First-principles data

Compound & Symmetry & Case & Theory & Remark & Result & experiment \\
\hline
ZnCu$_{2}$Sc$_{3}$ & P4/mmm, no. 123 & -1% uniaxial strain along [110] & MACE-MPA-0 (machine-learned potential) & - & E$_{strained}$ − E$_{unstrained}$ 0.620 meV atom⁻¹; uniaxial stress (tension positive) -1.119 GPa & - \\
Ca2Ti2SnSiO10 & C2 & - & r2SCAN+D3(BJ)-ATM & - & conduction-band effective mass 1.17 m_0 & - \\
Rh$_{2}$MgYGe$_{2}$ & P$\bar{3}$m1, no. 164 & - & HSE06 & - & near-Fermi-level density of states (DOS, window half-width ≈ 0.2 eV) 0.339 states/eV per atom & - \\
AlCsF$_{4}$ & P4/mmm, no. 123 & - & LDA & - & calculated E$_{g}$ 7.17 eV & - \\
Cs2KNaOI2 & Immm & - & LDA & - & average ε$_{∞}$ 3.283; n$_{∞}$ (orientational average) 1.812 & - \\
Mg4Se3O5 & R3 & - & r2SCAN & - & conduction-band effective mass 1.15 m_0 & - \\
AlN & F$\bar{4}$3m, no. 216 & - & PBEsol+D3(BJ) & - & cell volume per atom 10.4 Å³ per atom & AlN (P63mc): volume = 10.43 Å³/atom (diffraction) \\
TiNi & P2$_{1}$/m, no. 11 & -1% uniaxial strain along [100] & PBEsol & - & near-Fermi-level density of states (DOS, window half-width ≈ 0.2 eV) 0.694 states/eV per atom; mean magnitude of the group velocity on the Fermi surface 2.063 10⁵ m/s; E$_{strained}$ − E$_{unstrained}$ 0.472 meV atom⁻¹; uniaxial stress (tension positive) -1.170 GPa & - \\
1T-TaTe$_{2}$ & P$\bar{3}$m1, no. 164 & - & HSE06+D3(BJ) & - & cell volume per atom 24.4 Å³ per atom & TaTe2 (C2/m): volume = 26.32 Å³/atom (diffraction) \\
InZnAgMn & P4mm, no. 99 & -1.5% uniaxial strain along [110] & PBEsol & doubtful: it relaxed to a cell whose proportions differ from the given one's by over 8% & near-Fermi-level density of states (DOS, window half-width ≈ 0.2 eV) 0.530 states/eV per atom; mean magnitude of the group velocity on the Fermi surface 3.965 10⁵ m/s; DOS spin polarization near E$_{F}$ -9.74 %; maximum spin magnetic moment on a single atom 2.889 Bohr magnetons; E$_{strained}$ − E$_{unstrained}$ 0.930 meV atom⁻¹; uniaxial stress (tension positive) -1.147 GPa & - \\
Au$_{7}$Ni & Fm$\bar{3}$m, no. 225 & - & SevenNet-l3i5 (machine-learned potential) & - & modulus of rigidity (Hill average) 18.28 GPa; modulus of elasticity (Hill average) 52.83 GPa; elastic constant C$_{11}$ 179.9 GPa; elastic constant C$_{12}$ 151.4 GPa; elastic constant C$_{44}$ 21.59 GPa; polycrystalline Poisson's ratio ν (Hill average) 0.445 & - \\
ordered Mo$_{0.75}$W$_{0.25}$O$_{3}$ & P1, no. 1 & +3% biaxial strain in the (001) plane & r2SCAN & - & calculated minimum vertical band gap 1.891 eV & - \\
CdNaCs$_{2}$F$_{6}$ & Fm$\bar{3}$m, no. 225 & +1.2% biaxial strain in the (001) plane & r2SCAN & - & cell volume per atom 18.0 Å³ per atom & - \\
Sc2Ti3Ir & R-3m & - & HSE06 & - & cell volume per atom 18.8 Å³ per atom & - \\
Pt$_{2}$MnMg & Pmmm, no. 47 & +2.25% uniaxial strain along [110] & PBEsol & - & cell volume per atom 14.8 Å³ per atom & - \\
Ca$_{2}$BN$_{2}$Br & R$\bar{3}$m, no. 166 & - & PBEsol & - & min. optical phonon freq. at Γ (imag. as negative) 76.58 1/cm; orientation-averaged phonon thermal conductivity at 300 K 5.995 W m⁻¹ K⁻¹; lattice thermal conductivity perpendicular to the c axis at 300 K 7.171 W m⁻¹ K⁻¹; c-axis lattice thermal conductivity at 300 K 3.642 W m⁻¹ K⁻¹; average κ$_{L}$ at 300 K (isotopically pure) 6.125 W m⁻¹ K⁻¹ & - \\
B3PAsSb & P3m1 & - & HSE06 & - & calculated minimum vertical band gap 2.333 eV; hole effective mass m$_{h}$* harmonically averaged over directions 0.260 m_0 & - \\
ordered TaNbGe$_{0.5}$Si$_{0.5}$ & P4mm, no. 99 & - & r2SCAN-L & - & cell volume per atom 16.8 Å³ per atom & - \\
SnGe & C2/m & at 4 GPa & PBEsol & - & near-Fermi-level density of states (DOS, window half-width ≈ 0.2 eV) 0.022 states/eV per atom & - \\
Ca2Al3SnGe4 & Cm & - & r2SCAN & - & mass per unit volume 4.178 g/cc; average nearest-neighbor distance ⟨d$_{NN}$⟩ 2.663 angstrom; unit-cell edge length a 15.96 angstrom; b-axis length 4.278 angstrom; lattice parameter c 7.516 angstrom; conventional-cell β 117.9 degrees & - \\
Ga$_{4}$NP$_{3}$ & R3m, no. 160 & - & PBEsol & - & cell volume per atom 17.9 Å³ per atom & - \\
AcCuSeO6 & P312 & on the lattice of AcCuTeO6 & r2SCAN+rVV10 & - & net magnetization 0.22 μB/atom & - \\
Ni$_{2}$Cr & Immm, no. 71 & on the lattice of MoNi2 & HSE06 & - & near-Fermi-level density of states (DOS, window half-width ≈ 0.2 eV) 0.577 states/eV per atom; mean magnitude of the group velocity on the Fermi surface 4.584 10⁵ m/s & - \\
GaRbC$_{2}$O$_{6}$ & R$\bar{3}$, no. 148 & - & optB86b-vdW & - & formation enthalpy -1.77 eV atom⁻¹ & - \\